C34H42N6NiS4 (P-1): calculated and measured properties

Volume: calculated: rev-vdW-DF2 9.966 Å³/atom; PET-OMAD-S+D3(BJ) (machine-learned potential) 9.584 Å³/atom; optB88-vdW+U 9.836 Å³/atom; vdW-DF3-opt1 9.725 Å³/atom; r2SCAN+D3(BJ) 10.05 Å³/atom | measured: 10.96 Å³/atom (296 K, diffraction)